Task: estimate the r2SCAN meta-GGA result for RbCdGaBr6 in P312.
Answer: static dielectric constant 7.5

Q: What does r2SCAN meta-GGA give for Nb4Ag3 in P6/mmm (remark: without LO-TO splitting)?
A: The highest zone-center phonon frequency is 298 cm⁻¹.

Q: What does HSE06 hybrid DFT give for HgZnSi<sub>2</sub>O<sub>6</sub> in R3?
A: The calculated smallest direct gap is 3.704 eV.

Q: What does TM give for Zn<sub>2</sub>Be<sub>3</sub>Se<sub>2</sub>Te<sub>3</sub> in R3m (remark: doubtful: it includes the strain energy of another functional's geometry)?
A: The formation energy is -0.42 eV per atom.

Q: What does PET-OMAD-S (machine-learned potential) give for Zn<sub>2</sub>Pt<sub>2</sub>ZrSr in P-3m1 (remark: without LO-TO splitting)?
A: The highest zone-center phonon frequency is 212 cm⁻¹.

Q: What does r2SCAN meta-GGA give for silver aluminum disulfide in R-3m (-3.6% uniaxial strain along [1-100])?
A: The lowest optical phonon at the zone centre (negative if imaginary) is 64.17 cm⁻¹.

Q: What does rVV10 give for 1T-titanium(IV) telluride in P-3m1 (+1.5% uniaxial strain along [1-100], other dimensions held)?
A: The lowest optical phonon at the zone centre (negative if imaginary) is 94.16 cm⁻¹.

As measured, As2Se3 (P21/c) has a volume of 25.62 Å³/atom (diffraction).
Task: estimate the rVV10 result for As2Se3 in Pnma.
Answer: volume 25.8 Å³ per atom

Q: What does DFT (PBEsol) give for Rh<sub>7</sub>Ir in Fm-3m?
A: The volume is 13.6 Å³ per atom.

Task: estimate the DFT (PBEsol) result for Al<sub>4</sub>Pd<sub>3</sub>Fe in P4/mmm.
Answer: calculated band gap 0.00 eV

Q: What does DFT (PBEsol) give for Sc<sub>2</sub>PBi in P6<sub>3</sub>/mmc (at 0.5 GPa)?
A: The lowest optical phonon at the zone centre (negative if imaginary) is 52.17 cm⁻¹.

Task: estimate the HSE12 result for L10 AuCu in P4/mmm.
Answer: lowest optical phonon at the zone centre (negative if imaginary) 129.0 cm⁻¹

Task: estimate the DFT (PBEsol) result for CdMgSTe in Pmm2 (-2.25% biaxial strain in the (100) plane) (remark: doubtful: it relaxed to a cell whose proportions differ from the given one's by over 8%).
Answer: lowest optical phonon at the zone centre (negative if imaginary) 48.38 cm⁻¹, mean electronic relative permittivity 6.304 and long-wavelength refractive index (mean over directions) 2.511

Q: What does AM05 give for In6AlAs7 in I-4m2 (remark: doubtful: it includes the strain energy of another functional's geometry)?
A: The formation energy is -0.26 eV per atom.

Q: What does DFT (PBEsol) give for In3GaAlN5 in R3m?
A: The volume is 13.6 Å³ per atom.

Q: What does PET-MAD-S 1.6 (machine-learned potential) give for Zr<sub>2</sub>HfSc in Cmmm?
A: The bulk modulus is 67 GPa.